Simulation summary

Calculations on Hf2Ge (I4/mcm) (+0.5% uniaxial strain along [110]) with r2SCAN+SOC yield a near-Fermi-level density of states (DOS, window half-width ≈ 0.2 eV) of 0.323 states/eV per atom, an E(ε) − E(0) of 0.336 meV/atom and a uniaxial stress (+ tensile, − compressive) of 1.111 GPa.
Calculations on Zr4CuGaC2 (P-6m2) with GGA-PBEsol yield a volume of 16 Å3/atom.
With PET-OMat-S (machine-learned potential), we obtain for CaZr2Co2 (I4/mmm) a lowest q = 0 optical phonon frequency ν_opt (minus sign if imaginary) of 118.9 cm-1.
Calculations on InGaAl2N4 (P-42m) (P = 10 GPa) with r²SCAN yield a lattice parameter a of 4.488 Å, a cell length c of 4.481 Å, a mass density of 5.420 g/cc, a nearest-neighbor distance averaged over all atoms of 1.912 Å, a smallest first-neighbour distance of aluminum of 1.879 Å and a maximum first-shell Al–neighbour separation r_max of 1.879 Å.
With LDA, we obtain for Zr4PN3 (Pm-3m) a volume of 13 Å3/atom.
Calculations on NbMo7 (I4/mmm) with GGA-PBEsol yield a volume of 16 Å3/atom.
With SevenNet-l3i5 (machine-learned potential), we obtain for lead metatantalate (C2/m) a bulk modulus K of 93 GPa.
With HSEsol, we obtain for AgCd2AlTe4 (I-42m) (P = 1.5 GPa) (remark: without LO-TO splitting) an ω_max(Γ) of 322 cm-1.
Calculations on Ti2PdAg (Fm-3m) with GGA-PBEsol yield a lowest q = 0 optical phonon frequency ν_opt (minus sign if imaginary) of 65.24 cm-1.
Calculations on Bi3SbS4Br4 (P1) (ε_biax = +1.2% in the (100) plane) with B1WC yield a theoretical Eg^dir of 2.505 eV.
Calculations on Zr3Ti2Cu (P4/mmm) with HSE yield a volume of 19 Å3/atom.
Calculations on silicon(IV) selenide (I-42d) (P = 3 GPa) with r²SCAN yield a relative change in volume ΔV/V0 of -9.654 %.
With r2SCAN+D3(BJ), we obtain for CaPdF6 (Fm-3m) (ε_biax = +3% in the (111) plane) a volume of 18 Å3/atom. Experiment gives unstrained CaPdF6 (R-3) a volume of 14.18 Å³/atom (diffraction).
Calculations on Ru2CuAl3 (Cmmm) (P = 5 GPa) with HSE yield a lowest q = 0 optical phonon frequency ν_opt (minus sign if imaginary) of 155.0 cm-1.
With HSEsol, we obtain for Fe2RuZn3 (P4/mmm) (in the Fe2RuAl3 lattice) (remark: doubtful: it relaxed to a cell whose proportions differ from the given one's by over 8%) a net magnetic moment μ of 1.1 Bohr magnetons per atom.
Calculations on rhombohedral lanthanum aluminum oxide (R-3c) ((0001)-plane biaxial strain: -4.5%, cell clamped out of plane) with r²SCAN yield a lowest q = 0 optical phonon frequency ν_opt (minus sign if imaginary) of 185.4 cm-1, a mean electronic dielectric constant ε∞ of 4.465, an isotropically averaged refractive index n(λ → ∞) of 2.113 and a Δn (ne − no) of -0.002. When unstrained LaAlO3 (R-3c) is measured, the refractive index is 2 (single crystal, at 611 nm). When unstrained LaAlO3 (perovskite, R-3c) is measured, the electronic permittivity is 4.51 (single crystal, FTIR reflectivity with factorized TO-LO fit).